[r²SCAN] CaPdAs2O6 in R3: elastic Debye temperature = 336.4 K
[GGA-PBEsol] Ba4AsTe2I in I4/mmm: elastic Debye temperature = 172.5 K
[GGA-PBEsol] MgSnCl6 in #148: elastic Debye temperature = 278.8 K
[DFT-LDA] KCdTlCl6 in #149 (remark: doubtful: it relaxed to a cell whose proportions differ from the given one's by over 8%): elastic Debye temperature = 147.2 K
[r²SCAN] orthorhombic gallium(III) selenide: elastic Debye temperature = 235.6 K
[GGA-PBEsol] Ti5W3 in Cmmm: elastic Debye temperature = 274.1 K
[GGA-PBEsol] delta′-niobium nitride, at a pressure of 10 GPa: elastic Debye temperature = 778.8 K [measured: NbN (hexagonal epsilon-NbN, P63/mmc) at ambient pressure: Debye temperature 738 K (ceramic, 300 K, from elastic constants, ultrasonic interferometry)]
[PET-MAD-S 1.6 (machine-learned potential)] Mg2GaAsN4 in #31: elastic Debye temperature = 638.2 K
[GGA-PBEsol] PtZnIn in #216: elastic Debye temperature = 157.7 K
[DFT-LDA] MgPbSSe in #187: elastic Debye temperature = 248.8 K
[PET-OMat-S (machine-learned potential)] Ta5Mo in #65: elastic Debye temperature = 202.8 K
[GGA-PBEsol] cotunnite strontium fluoride: elastic Debye temperature = 316.8 K [measured: SrF2 (cubic, Fm-3m): Debye temperature 378 K (single crystal)]
[GGA-PBEsol] RuPdGe2 in P4/mmm: elastic Debye temperature = 282.3 K
[HSE] CaYPt2 in P4/mmm: elastic Debye temperature = 226.6 K
[GGA-PBEsol] BaMgSbH in #156: elastic Debye temperature = 261.4 K
[PET-OMat-S (machine-learned potential)] InAl3AsSb3 in #38: elastic Debye temperature = 262.7 K
[GGA-PBEsol] InMnSn in #129: elastic Debye temperature = 267.6 K
[GGA-PBEsol] RbLiZnO2 in P3m1: elastic Debye temperature = 418.5 K
[HSE] MoRuAg in #107: elastic Debye temperature = 363.6 K
[GGA-PBEsol] GaP in P42/mnm: elastic Debye temperature = 370.5 K [measured: GaP (cubic, F-43m): Debye temperature 460 K]
[HISS] Cs2SeCl4Br2 in #139: elastic Debye temperature = 128.4 K
[HSE] Sr2SnPbSi in #6: elastic Debye temperature = 168.2 K
[HSE] LiCu2SbS4 in #121: elastic Debye temperature = 299.9 K
[GGA-PBEsol] Cd4ZnSe2Te3 in #44: elastic Debye temperature = 179.1 K, hole mass (harmonic mean over directions) = 0.153 m_e
[SevenNet-l3i5 (machine-learned potential)] SrCa3Au4As4 in #12: elastic Debye temperature = 182.3 K
[PET-OMat-S (machine-learned potential)] Sn2Si5C in #35: elastic Debye temperature = 405.3 K
[GGA-PBEsol] YTi2TaO8 in #119: elastic Debye temperature = 486.0 K
[GGA-PBEsol] Ti4Mo3Cu in #47: elastic Debye temperature = 348.5 K
[HSE] CdZrNi2 in #123: elastic Debye temperature = 293.9 K
[GGA-PBEsol] VWMo2Si8 in #47: elastic Debye temperature = 689.7 K
[BEEF-vdW] NaBeBi in #194: elastic Debye temperature = 216.1 K
[rVV10] CdSnO3 (cadmium metastannate) in #12: elastic Debye temperature = 222.2 K